With optB88-vdW, we obtain for tetragonal GaNRuSr2 (space group P4/mmm) (remark: doubtful: it includes the strain energy of another functional's geometry) a formation enthalpy of -0.53 eV/atom.
Calculations on tetragonal BaCdLa2 (space group P4mm) with AM05 yield an electronic DOS in a window of about ±0.2 eV centered on the Fermi energy of 1.273 states/eV per atom.
With r2SCAN, we obtain for rhombohedral AuPd2SbSn2 (space group R-3m) a density ρ of 9.754 g/cc, a mean NN distance of 2.746 Å, an a of 4.577 Å, a length of lattice vector c of 21.64 Å and a mean distance between the palladium site and the 8 closest atoms of 2.788 Å.
With r2SCAN, we obtain for tetragonal GeSTl2 (space group I-42d) a formation enthalpy of 0.01 eV/atom.
Calculations on HfSi (space group P63/mmc) with r²SCAN+rVV10 yield an electronic DOS in a window of about ±0.2 eV centered on the Fermi energy of 0.149 states/eV per atom.
Calculations on ZrHfNiSi3 (space group Amm2) (on the lattice of ZrTiNiSi3) with PBEsol yield a lowest zone-centre optic mode frequency (negative when imaginary) of 130.8 1/cm.
With r²SCAN+D4, we obtain for rhombohedral AsIn4P2Sb (space group R3m) a formation enthalpy of -0.29 eV/atom.
With MS-B86bl, we obtain for orthorhombic PdV5 (space group Cmmm) (-2.25% uniaxial strain along [001], other dimensions held) an electronic DOS in a window of about ±0.2 eV centered on the Fermi energy of 0.871 states/eV per atom.
With r2SCAN, we obtain for β-Ga2O3 (space group C2/m) (-1.2% biaxial strain in the (100) plane) a volume per atom of 10.4 A^3/atom. In the lab, unstrained Ga2O3 (C2/m) shows a volume of 10.44 Å³/atom (273 K, diffraction).
Calculations on rhombohedral Al2InN4Sc (space group R-3m) (-3.6% biaxial strain in the (0001) plane) with HSE06 yield a theoretical energy gap of 2.32 eV.
Calculations on ZrSnPtS6 (space group P3m1) (+1.5% shear strain between [1-100] and [0001]) with PET-OMAD-S+D3(BJ) (machine-learned potential) (remark: doubtful: it relaxed to a cell whose proportions differ from the given one's by over 8%) yield an energy relative to the unstrained structure of 0.310 meV per atom and a shear stress σs of 0.345 GPa.
With GLLB-SC, we obtain for monoclinic Ga2InN4Sc (space group P2/m) a theoretical minimum direct band gap of 1.956 eV.